ZnIn₂ZrN₄ [I4̄] / GGA-PBEsol / elastic constant C33: 174.5 GPa / elastic constant C44: 68.28 GPa / ν_VRH: 0.351 / vL (polycrystal): 5.705 km/s / vt (polycrystal): 2.730 km/s / θD from elastic constants: 375.4 K
SnAs [P63/mmc] / GGA-PBEsol / elastic constant C33: 168.1 GPa / elastic constant C44: 48.37 GPa / ν_VRH: 0.253 / vL (polycrystal): 4.295 km/s / vt (polycrystal): 2.468 km/s / θD from elastic constants: 283.9 K; vs observed: SnAs (Fm-3m): Debye temperature 235 K (calorimetric)
CaCuP [P6₃/mmc] / r²SCAN / elastic constant C33: 109.4 GPa / elastic constant C44: 46.01 GPa / ν_VRH: 0.213 / vL (polycrystal): 6.211 km/s / vt (polycrystal): 3.751 km/s / θD from elastic constants: 467.8 K
SrLuSb [I4/mmm] / HSE06 / elastic constant C33: 95.01 GPa / elastic constant C44: 24.05 GPa / ν_VRH: 0.246 / vL (polycrystal): 3.498 km/s / vt (polycrystal): 2.031 km/s / θD from elastic constants: 210.7 K
La₂NiCuC [P4/mmm] / GGA-PBEsol / elastic constant C33: 242.4 GPa / elastic constant C44: 23.02 GPa / orientationally averaged unscreened plasma frequency: 4.258 eV / ħω_p,ab: 3.557 eV / unscreened plasma frequency along c: 5.393 eV / ρ0λ averaged over transport directions: 11.40 10⁻¹⁶ Ω m²
Sc3CuZn3Si2 [P-62m] / GGA-PBEsol / elastic constant C33: 190.6 GPa / elastic constant C44: 99.71 GPa / ν_VRH: 0.220 / vL (polycrystal): 6.326 km/s / vt (polycrystal): 3.792 km/s / θD from elastic constants: 497.9 K
GaGeSb [P3̄m1] / HSE06 / elastic constant C33: 124.1 GPa / elastic constant C44: 34.41 GPa / ν_VRH: 0.229 / Vickers hardness predicted by an empirical model: 5.605 GPa / vL (polycrystal): 4.422 km/s / vt (polycrystal): 2.623 km/s
Ba₂Cu₃ [R3̄m] / HSE06 / elastic constant C33: 33.96 GPa / elastic constant C44: 17.07 GPa / ν_VRH: 0.276 / vL (polycrystal): 2.898 km/s / vt (polycrystal): 1.612 km/s / θD from elastic constants: 171.4 K
AuInSn₂ [P4mm] / GGA-PBEsol / elastic constant C33: 76.71 GPa / elastic constant C44: 16.41 GPa / ν_VRH: 0.432 / vL (polycrystal): 2.824 km/s / vt (polycrystal): 0.977 km/s / θD from elastic constants: 116.0 K
Ca₂NiPt₃ [R3̄m] / HSE06 / elastic constant C33: 206.0 GPa / elastic constant C44: 45.67 GPa / ν_VRH: 0.310 / vL (polycrystal): 4.277 km/s / vt (polycrystal): 2.245 km/s / θD from elastic constants: 286.4 K
ordered Cs₀.₅K₀.₅Se₀.₅S₀.₅ [P3m1] / GGA-PBEsol / elastic constant C33: 19.75 GPa / elastic constant C44: 10.02 GPa / ν_VRH: 0.286 / vL (polycrystal): 2.890 km/s / vt (polycrystal): 1.582 km/s / θD from elastic constants: 158.4 K
BaMgPt₂Al [I4̄m2] / GGA-PBEsol / elastic constant C33: 127.4 GPa / elastic constant C44: 32.16 GPa / orientationally averaged unscreened plasma frequency: 4.717 eV / ħω_p,ab: 4.780 eV / unscreened plasma frequency along c: 4.588 eV / ρ0λ averaged over transport directions: 14.68 10⁻¹⁶ Ω m²
Au2Ni2SnSb [I4mm] / GGA-PBEsol / elastic constant C33: 210.7 GPa / elastic constant C44: 23.76 GPa / ν_VRH: 0.387 / vL (polycrystal): 3.677 km/s / vt (polycrystal): 1.580 km/s / θD from elastic constants: 205.9 K
Hf4FeNi [P4/mmm] / GGA-PBEsol / elastic constant C33: 191.4 GPa / elastic constant C44: 55.24 GPa / ν_VRH: 0.329 / vL (polycrystal): 4.067 km/s / vt (polycrystal): 2.053 km/s / θD from elastic constants: 265.9 K
HfTiOS [P63mc] / GGA-PBEsol / elastic constant C33: 292.7 GPa / elastic constant C44: 124.2 GPa / ν_VRH: 0.295 / vL (polycrystal): 5.889 km/s / vt (polycrystal): 3.176 km/s / θD from elastic constants: 451.1 K
CaWO4 [I41/a] / r²SCAN / elastic constant C33: 135.6 GPa / elastic constant C44: 34.21 GPa / ν_VRH: 0.305 / vL (polycrystal): 4.721 km/s / vt (polycrystal): 2.501 km/s / θD from elastic constants: 353.1 K; vs observed: C33 127 GPa (tetragonal, single crystal, 298 K), C44 34 GPa (single crystal, 293 K), Poisson's ratio 0.293 (tetragonal, 295 K, Hill average of single-crystal elastic constants), longitudinal speed of sound 4.697 km/s (tetragonal, 293 K, Hill average of single-crystal elastic constants), transverse speed of sound 2.465 km/s (tetragonal, 295 K, Hill average of single-crystal elastic constants), Debye temperature 349.1 K (tetragonal, 293 K, from elastic constants, Hill average of single-crystal elastic constants)